{"compound": "Pt7Cu", "space_group": "Fm-3m", "method": "DFT (r2SCAN)", "bulk resistivity at room temperature [uOhm cm]": 10}
{"compound": "marcasite-type ruthenium diarsenide", "space_group": "Pnnm", "system": "(001)-plane biaxial strain: +1%", "method": "PET-MAD-S 1.6 (machine-learned potential)", "atomic volume [A^3/atom]": 17, "measured": "unstrained RuAs2 (Pnnm): volume = 16.61 Å³/atom (diffraction)"}